formula, symmetry, system, method, remark, result, measured
monoclinic Co7CuTa4, C2/m, biaxially strained by +0.5% in the (100) plane, LDA, -, calculated band gap E_g 0.00 eV, -
tetragonal O6Pb2SnTi, P4/mmm, -, PBEsol, -, m_h* (harmonic average over directions) 0.462 mₑ, -
Fe3Ge, Pm-3m, -, PBEsol, -, volume per atom 11.5 Å3/atom, Fe3Ge (P63/mmc): volume 12.21 Å³/atom (diffraction)
rhombohedral FeInO3, R-3, -, revTPSS, -, calculated band gap E_g 1.07 eV, -
Pt2ReGa, Fm-3m, -, PBEsol, -, DOS near E_F (about ±0.2 eV) 1.153 states/eV per atom; Fermi velocity averaged over the Fermi surface 2.907 10⁵ m/s, -
cubic PdSi (palladium monosilicide), P2_13, -, PET-MAD-S 1.6 (machine-learned potential), -, volume per atom 14.2 Å3/atom, PdSi (Pnma): volume 14.51 Å³/atom (diffraction)
ScGa3O6, Cm, +1% biaxial strain in the (001) plane, PBEsol, -, average electron effective mass 0.29 mₑ, -
rhombohedral Cs2FI, R-3m, -, PBE, -, elastic stiffness constant C33 21.87 GPa; elastic stiffness constant C44 7.82 GPa; m_h* (harmonic average over directions) 1.527 mₑ, -
Cd3In2GeO8, Cm, -, MACE-MPA-0 (machine-learned potential), -, volume per atom 14.2 Å3/atom, -
chalcopyrite AISe, -, biaxially strained by +1% in the (001) plane, LDA, -, strain energy E_s 0.744 meV per atom; average of the two in-plane principal stresses (tension taken as positive) 0.446 GPa, -
trigonal C4PbSnTa4, P3m1, -, AM05, -, DOS near E_F (about ±0.2 eV) 0.232 states/eV per atom, -
tetragonal AlInP2, P-4m2, -, GFN1-xTB (tight binding), -, volume per atom 23.7 Å3/atom, -
MoSe2, -, "sheet, +2.4% uniaxial strain in its plane, at right angles to a shortest lattice vector, other dimensions held", LDA, -, E_vac − E_VBM 5.46 eV, -
monoclinic Ge4SSeTe2, C2/m, -, revPBE, doubtful: the gap is so narrow that the bands may be crossed or inverted, calculated band gap E_g 0.07 eV, -
monoclinic AsNb2P, Pc, under uniaxial strain of +0.5% in the [010] direction, PBE, -, unit-cell edge length a 4.822 Å; b 4.844 Å; cell length c 6.258 Å; ρ 7.181 g cm⁻³; mean NN distance 2.567 Å; shortest P nearest-neighbour distance 2.558 Å, -
orthorhombic MoPTi, Pmn2_1, biaxially strained by +2.4% in the (001) plane, PET-MAD-S 1.6 (machine-learned potential), -, volume per atom 14.7 Å3/atom, -
rhombohedral AlInO3, R3m, -, GW (G₀W₀@PBE), -, calculated band gap E_g 3.96 eV, -
Zr, Fm-3m, -, SevenNet-0 (machine-learned potential), -, volume per atom 23.5 Å3/atom, Zr (Im-3m): volume 23.72 Å³/atom (diffraction)
tetragonal SrSnO3 (strontium tin oxide), P4/mbm, -, SCAN, -, m_h* (harmonic average over directions) 0.991 mₑ, -
orthorhombic Ba2FeNbO6 (barium ferroniobate), Amm2, biaxially strained by -1% in the (001) plane, PBE, -, calculated band gap E_g 0.00 eV, -
tetragonal HoIr2Sn2, I4/mmm, -, PBEsol, -, calculated band gap E_g 0.00 eV, -
cubic NaSn3, Pm-3m, under uniaxial strain of +1.2% in the [001] direction, PBEsol, -, ρ 6.128 g cm⁻³; mean NN distance 3.294 Å; shortest Na nearest-neighbour distance 3.294 Å; longest center-to-vertex distance in the Na coordination polyhedron 3.321 Å; strain averaged over the two transverse directions -0.414 %, -
trigonal AlInN2, P3m1, biaxially strained by -0.5% in the (0001) plane, LAK, -, m_h* (harmonic average over directions) 0.553 mₑ; strain energy E_s 0.850 meV per atom; average of the two in-plane principal stresses (tension taken as positive) -1.718 GPa, -
orthorhombic Ba3O9SnTi2, Amm2, -, SevenNet-l3i5 (machine-learned potential), -, volume per atom 13.7 Å3/atom, -
monoclinic Cd3Se4Zn, Cm, biaxially strained by -1% in the (010) plane, HSE06@PBE, -, calculated band gap E_g 1.59 eV, -
spinel LiTi2O4, Fd-3m, +3% biaxial strain in the (001) plane, GFN1-xTB (tight binding), -, DOS near E_F (about ±0.4 eV) 0.516 states/eV per atom; strain energy E_s 6.215 meV per atom; average of the two in-plane principal stresses (tension taken as positive) 3.679 GPa, -
rhombohedral PdPt, R-3m, -, PBEsol, -, DOS near E_F (about ±0.2 eV) 1.761 states/eV per atom; Fermi velocity averaged over the Fermi surface 3.623 10⁵ m/s, -
monoclinic Cl8Ge3, P2_1/c, under uniaxial strain of -1.6% in the [010] direction, HSE06@PBE, -, calculated band gap E_g 2.50 eV, -
In2GaAlO6, R3, -, PBE, -, lowest zone-centre optic mode frequency (negative when imaginary) 131.0 cm⁻¹, -
HfZrSSe3, P3m1, "+1.5% biaxial strain in the (0001) plane, other dimensions held", PBE+D3(BJ), -, mean NN distance 2.645 Å; shortest Hf nearest-neighbour distance 2.676 Å; longest center-to-vertex distance in the Hf coordination polyhedron 2.676 Å, -
cubic FeO6Sr2Ti, Fm-3m, -, MACE-MPA-0 (machine-learned potential), -, Hill-averaged shear modulus G_H 66.29 GPa; Young's modulus E in the Hill approximation 169.8 GPa; elastic stiffness constant C11 197.9 GPa; elastic stiffness constant C12 94.52 GPa; elastic stiffness constant C44 78.28 GPa; Poisson's ratio from the Hill-averaged bulk and shear moduli 0.281, -
monoclinic CoGe4NiPd2, Pm, at 9 GPa, MACE-MPA-0 (machine-learned potential), -, volume per atom 14.1 Å3/atom, -